Computed values

Task: estimate the MACE-MPA-0+D3(BJ) (machine-learned potential) result for magnesium telluride (MgTe) [R3̄m, #166].
Answer: atomic volume 32 Å3/atom
Measurements on MgTe (P63mc) find a volume of 33.00 Å³/atom (diffraction).

Q: What does PBEsol give for In₂Au₂Sb [P3̄m1, #164] (uniaxial strain ∥ [112̄0]: -1.5%)?
A: The atomic volume is 24 Å3/atom.

Q: What does PBEsol give for Ge₅Si₃ [R3m, #160] (uniaxial strain ∥ [112̄0]: -1.2%)?
A: The atomic volume is 21 Å3/atom.

Q: What does PET-OMat-S (machine-learned potential) give for Ni5PdB6 [Cm]?
A: The atomic volume is 9 Å3/atom.

Task: estimate the r²SCAN+SOC result for Zr8ZnCdGa2 [P422].
Answer: atomic volume 21 Å3/atom

Q: What does r2SCAN give for CdFrI₂Cl [P4/mmm, #123]?
A: The atomic volume is 38 Å3/atom.

Task: estimate the r2SCAN result for CaCsP [P4/nmm, #129] (+0.5% equibiaxial strain in (001)).
Answer: atomic volume 35 Å3/atom

Task: estimate the PBEsol result for Nb2MoPd [P4/mmm].
Answer: atomic volume 16 Å3/atom